DFT results

We ran DFT-r2SCAN on Ti4NbN5 (C2/m) and found that its modulus of rigidity is 188 GPa and its elastic modulus (E) is 468 GPa.
We ran HSEsol on BaYAlTiO6 (Cm) and found that its net magnetic moment μ is 0.0 μB per atom.
When InGa2P3 (No. 119) is calculated with DFT-r2SCAN, the electronic part of the relative permittivity at the r²SCAN level is 9.50.
When BaCuO2(O2) (P-1) is calculated with Boltzmann equation in r²SCAN+U, the off-diagonal share of the phonon thermal conductivity at 300 K in an r2SCAN+U BTE calculation is 7.86 % and the average phonon linewidth-to-frequency ratio at 300 K from the Boltzmann transport equation with r2SCAN+U is 3.88 %.
When a (10-10) slab of GaAl3As4 (No. 186) is calculated with DFT-r2SCAN, the IP is 5.5 eV.
When (SF3)(BF4) (P-4) is calculated with HSE06+D3, the theoretical energy gap is 7.8 eV.
When BaFe2O4 (P63) is calculated with r²SCAN+U, the volume per atom is 16 Å³ per atom. In the lab, BaFe2O4 (Cmc21) shows a volume of 15.40 Å³/atom (diffraction).
When Ag6Ge4Si4BP13 (No. 82) is calculated with DFT-r2SCAN, the net magnetic moment μ is 0.0 μB per atom.
When Ti6Be2BC6 (No. 166) is calculated with DFT-PBEsol, the bulk elastic modulus is 243 GPa.
We ran DFT-r2SCAN on Mg2Zr3C2O3 (No. 156) and found that its mass per unit volume is 5.14 g/cm3, its atomisation energy per atom is 6.49 eV per atom and its density of states at the Fermi level is 0.178 per eV per atom.
We ran r²SCAN+U+rVV10 on LiCu2O3 (No. 71) and found that its volume per atom is 9 Å³ per atom.
When ZnSnAsP (I212121) is calculated with DFT-r2SCAN, the volume per atom is 24 Å³ per atom.
We ran DFT-r2SCAN on AgZnAuI4 (No. 82) and found that its net magnetic moment μ is 0.0 μB per atom.
We ran r²SCAN+U on NiTi2O5 (No. 63) and found that its largest local moment is 1.68 μ_B, its magnetization is 0.00 T and its min(E_non-FM) − EFM is -2 meV per magnetic atom.
When KSbSe2 (No. 15) (temperature: 600, bands: hse06, doping: 21) is calculated with Boltzmann transport with scattering in proportion to the density of states (r²SCAN's bands fitted to HSE06's, with spin-orbit coupling), the n-type Seebeck coefficient S (n = 10²¹ cm⁻³, T = 600 K, τ⁻¹ ∝ DOS) is -60 μV K⁻¹ and the Seebeck coefficient at 600 K and a hole concentration of 10²¹ cm⁻³ with a scattering rate proportional to the density of states is 25 μV K⁻¹.
When KMg2BiSe (P21/c) is calculated with r²SCAN+rVV10, the bulk elastic modulus is 33 GPa.